DFT results

At the r²SCAN0 level, celestine (SrSO4) [Pnma] shows a unit-cell edge length a of 8.312 Å, a unit-cell parameter b of 5.337 Å and a lattice parameter c of 6.847 Å. In experiments on it, a = 8.36 Å (synchrotron powder XRD, on the paper's own axes). According to optB86b-vdW, iridarsenite (IrAs2) [P21/c] has a unit-cell edge length a of 6.103 Å, a unit-cell parameter b of 6.116 Å, a lattice parameter c of 6.210 Å and a unit cell parameter beta of 113.12 °. In experiments on it, a = 6.055, b = 6.072, c = 6.159 Å (powder, on the paper's own axes). According to revPBE, L10 FePt [P4/mmm] has a unit-cell edge length a of 2.747 Å and a lattice parameter c of 3.785 Å. In the lab, FePt (P4/mmm) shows a = 2.719, c = 3.722 Å (ordered FePt, small tetragonal cell). According to PBE+D3, Tl2CdSnSe4 (thallium cadmium tin selenide) [No. 121] has a unit-cell edge length a of 8.013 Å and a lattice parameter c of 6.883 Å. In experiments on it, a = 8.049, c = 6.857 Å (polycrystal, powder X-ray diffraction). At the r²SCAN+D3 level, VAg2I3O11 [No. 61] shows a unit-cell edge length a of 7.067 Å, a unit-cell parameter b of 34.758 Å and a lattice parameter c of 7.753 Å. According to HSEsol, C14 Laves phase Cr2Ti has a unit-cell edge length a of 4.846 Å and a lattice parameter c of 7.668 Å. Experiment gives it a = 4.942, c = 7.992 Å (powder XRD). According to RPBE, MnCoNiLi3O6 [No. 5] has a unit-cell edge length a of 5.059 Å, a unit-cell parameter b of 8.718 Å, a lattice parameter c of 5.123 Å and a unit cell parameter beta of 109.36 °. According to rVV10, EuLiPSe4 [No. 40] has a unit-cell edge length a of 9.827 Å, a unit-cell parameter b of 9.928 Å and a lattice parameter c of 7.385 Å. Measurements on it find a = 10.559, b = 10.415, c = 6.492 Å (crystal structure refinement, on the paper's own axes).